{"compound": "orthorhombic Cs1 Hg1 Sc1 Se2 Te1", "space_group": "Cmcm", "method": "HSEsol", "computed minimum direct band gap [eV]": 1.81, "computed energy gap including spin-orbit interaction [eV]": 1.56, "D_calc [g/cc]": 5.84, "energy relative to competing phases [meV atom⁻¹]": 92}
{"compound": "orthorhombic Ca5 Sb2 Te2", "space_group": "Cmce", "method": "r2SCAN+rVV10", "formation energy from the elements [eV atom⁻¹]": -1.52}
{"compound": "HfO2", "space_group": "Pbcn", "method": "DFT-HSE06", "V/N [A^3/atom]": 12.3, "observed": "HfO2 (P21/c): volume 11.53 Å³/atom (diffraction)"}
{"compound": "monoclinic Mg3 O4 V1", "space_group": "P2/c", "method": "r2SCAN+U", "remark": "without scattering by spins", "lattice thermal conductivity along the a axis at 300 K from the Boltzmann transport equation with r2SCAN+U [W/m-K]": 25.89, "b-axis lattice thermal conductivity κl at T = 300 K from Boltzmann transport theory at the r²SCAN+U level [W/m-K]": 20.84, "c-axis lattice thermal conductivity at 300 K from the Boltzmann transport equation with r2SCAN+U [W/m-K]": 26.93, "lattice thermal conductivity along the most conductive direction at 300 K (BTE, r2SCAN+U) [W/m-K]": 27.47, "average κL at 300 K without isotope scattering (r2SCAN+U, phonon BTE) [W/m-K]": 25.26}
{"compound": "tetragonal Ca1 Ni2 Si2", "space_group": "I4/mmm", "system": "(105)-oriented surface, non-spin-polarized", "method": "DFT-r2SCAN", "work function [eV]": 3.58}
{"compound": "hexagonal Rh2 Si1", "space_group": "P-62m", "method": "DFT-r2SCAN", "V/N [A^3/atom]": 13.5}
{"compound": "BaBi2O6", "space_group": "P-31m", "system": "(2-1-12) surface", "method": "r2SCAN+rVV10", "E_surf [J/m²]": 0.98}
{"compound": "monoclinic B2 H3 N1 O3", "space_group": "P2_1", "method": "HSE06+D3", "net magnetic moment μ [μ_B/atom]": 0.00}
{"compound": "monoclinic Ca3 Hf1 O18 Sn5 Sr3", "space_group": "P2_1/m", "method": "r2SCAN with the gap of HSE06, with independent particles", "max. principal optical refractive index extrapolated to zero photon energy": 1.96, "effective single-oscillator energy [eV]": 10.0}
{"compound": "trigonal Hf1 S6 Sn2", "space_group": "P-31m", "method": "HSE06+D3", "net magnetic moment μ [μ_B/atom]": 0.00}
{"compound": "tetragonal Ga2 Mo1 Sn1 Ta8", "space_group": "P4_2/mmc", "method": "DFT-r2SCAN", "bulk modulus B0 [GPa]": 194}
{"compound": "monoclinic Al2 O5 Ti1", "space_group": "C2/c", "method": "DFT-r2SCAN", "static dielectric constant": 40.9}
{"compound": "orthorhombic Hg2 Mg1 Se3", "space_group": "Cmc2_1", "system": "(310)-oriented surface", "method": "r2SCAN+rVV10", "E_surf [J/m²]": 0.35}
{"compound": "romarchite (SnO)", "method": "DFT-r2SCAN", "D_calc [g/cc]": 6.25, "energy relative to competing phases [meV atom⁻¹]": 41, "cohesive energy per atom [eV atom⁻¹]": 4.41, "observed": "density 6.446 g/cm³ (tetragonal), cohesive energy 833 kJ/mol (heats of formation)"}
{"compound": "AuSi2P3", "space_group": "P3m1", "method": "HSEsol", "formation energy from the elements [eV atom⁻¹]": -0.08}
{"compound": "CuCdAuSiTe4", "space_group": "I-4", "system": "temperature: 300", "method": "r2SCAN+rVV10", "c-axis phonon thermal conductivity κph at T = 300 K (Boltzmann transport equation, r²SCAN meta-GGA) [W/m-K]": 0.63}
{"compound": "trigonal Bi1 Nd2 O2", "space_group": "P-3m1", "method": "r2SCAN+rVV10", "D_calc [g/cc]": 8.11, "energy relative to competing phases [meV atom⁻¹]": 113, "total density of states (TDOS) at EF [per eV per atom]": 0.29}
{"compound": "triclinic F6 Pb1 Si1", "space_group": "P-1", "method": "DFT-HSE06", "computed minimum direct band gap [eV]": 7.74, "computed energy gap including spin-orbit interaction [eV]": 6.89}
{"compound": "CuAlS2", "space_group": "P-4m2", "system": "carriers: electrons", "method": "a thermal average over PBEsol's bands (fitted to HSE06's)", "HSE06 conductivity effective mass of electrons [m0]": 0.273}
{"compound": "ZnMnSnN3", "space_group": "C222", "method": "DFT-HSE06", "computed minimum direct band gap [eV]": 1.77}
{"compound": "weberite Pb2Sb2O7", "space_group": "Ima2", "method": "DFT-r2SCAN", "computed bandgap energy [eV]": 2.42}
{"compound": "TeO2", "space_group": "P3121", "method": "DFT-HSE06", "computed minimum direct band gap [eV]": 3.82, "computed energy gap including spin-orbit interaction [eV]": 3.64, "D_calc [g/cc]": 5.47, "energy relative to competing phases [meV atom⁻¹]": 19, "observed": "TeO2 (P41212): optical gap 3.5 eV; TeO2 (alpha-TeO2 (paratellurite), P41212): smallest direct gap 3.79 eV (powder, diffuse reflectance spectroscopy); TeO2 (tetragonal, P41212): density 5.99 g/cm³ (298 K, X-ray density)"}
{"compound": "orthorhombic Ir1 Si1 Ta1", "space_group": "Pnma", "method": "DFT-r2SCAN", "elastic shear modulus [GPa]": 140, "Young's modulus (Y) [GPa]": 359}
{"compound": "tetragonal Bi2 Mg3", "space_group": "I-42d", "system": "temperature: 600, bands: hse06, carriers: holes, doping: 19", "method": "AMSET without the carriers' screening of phonons (r2SCAN's bands fitted to HSE06's, with spin-orbit coupling)", "AMSET-calculated hole mobility μh at 600 K [cm² V⁻¹ s⁻¹]": 46, "AMSET hole mobility along the second-best axis at 600 K [cm² V⁻¹ s⁻¹]": 44, "ratio of POP to total scattering rate for holes in the pristine crystal at T = 600 K [%]": 93, "hole POP scattering rate at 600 K (undoped crystal) [per ps]": 80.8, "μp from AMSET at 600 K and 10¹⁹ holes/cm³ [cm² V⁻¹ s⁻¹]": 39, "electrical conductivity σ computed with AMSET for 10¹⁹ cm⁻³ hole doping at 600 K [S/cm]": 63}